Calculated properties

Compound  Symmetry  Case  experimental value  Functional  Remark  Calculated electronic band gap [eV]
LaAgZnAs2  P3m1  +1.8% shear strain between [1-100] and [0001]  -  HSE06@PBE  -  0.69
Ga₃P₂Sb  No. 156  -  Ga3P2Sb (alloy, F-43m): band gap = 1.65 eV (film)  revPBE+D3(BJ)  -  0.00
Ba₂ZrSnO₆  No. 123  under uniaxial strain of +2% in the [110] direction, other dimensions fixed  unstrained BaZr0.5Sn0.5O3 (alloy, Pm-3m): band gap = 4.2 eV (UV-vis diffuse reflectance at room temperature)  PBEsol  -  3.09
Zn₂As₂O₇ (zinc pyroarsenate)  No. 12  -  -  HSE06@PBE  -  3.56
trigonal elemental selenium  -  -  band gap = 1.8 eV (hexagonal selenium, quoted experimental value)  r2SCAN+rVV10  -  1.05
marcasite ferrous disulfide  -  +3% (001) biaxial strain, out-of-plane dimension fixed  -  r2SCAN  -  1.11
RuPtPdNi  No. 47  using the FePtPdNi cell parameters  -  LAK  -  0.00
ZrTi2MoN4  R3m  +2.25% shear strain between [0001] and [1-100]  -  PW91  -  0.00
MgCd₃Zn₂S₆  No. 156  uniaxial strain ε = +1.5% along [1-100]  -  HSE06@PBE  -  2.23
SrHfCO  No. 160  -1.6% (0001) biaxial strain  -  PBEsol  -  0.55
Ge₇Si₃  No. 160  -  -  HSE06  -  1.04
delta2-molybdenum mononitride  -  under uniaxial strain of +1.5% in the [1-100] direction, other dimensions fixed  unstrained MoN (hexagonal, ordered, P63mc): band gap = 0 eV (a metal, no gap)  r2SCAN  -  0.00
WMoS₂Se₂  No. 6  -1.5% (001) biaxial strain, out-of-plane dimension fixed  WMoS2Se2 (alloy, P63/mmc): optical gap = 1.74 eV (nanostructure, UV-Vis absorbance)  GFN1-xTB (tight binding)  -  1.24
W2S3Se  P3m1  -  -  vdW-DF-C09  -  0.78
tetragonal BaC2  I4/mmm  -  -  HSE06@PBE  -  2.80
InGaAs₂  No. 160  using the InGaP₂ cell parameters  unstrained Ga0.5In0.5As (alloy, F-43m): band gap = 0.81 eV  HSE06  -  0.86
BaZnF4  R-3m  at 10 GPa  -  HSE06@PBE  -  6.42
Ge₂AsP  -  atomically thin sheet  -  HSE06  -  2.18
cubic barium metatitanate  No. 221  under uniaxial strain of -3.6% in the [111] direction, other dimensions fixed  unstrained BaTiO3 (Pm-3m): band gap = 3.41 eV (thermal gap from high-temperature equilibrium conductivity (above 600 C), conductivity minimum vs PO2)  GW (G₀W₀@PBE)  -  3.00
monoclinic potassium chlorostannate  -  +0.8% (010) biaxial strain  -  HSE06@PBE  -  4.24
Pb₅STe₄  No. 139  external pressure of 4 GPa  -  LDA  doubtful: the gap is so narrow that the bands may be crossed or inverted  0.04
BaPbRu₂O₆  No. 132  -  -  HSE06  -  0.00
Ag₃Bi  No. 187  -  -  r2SCAN  -  0.00
W₂MoS₄Se₂  No. 156  uniaxial strain ε = +1% along [0001]  -  HSE06@PBE  -  1.22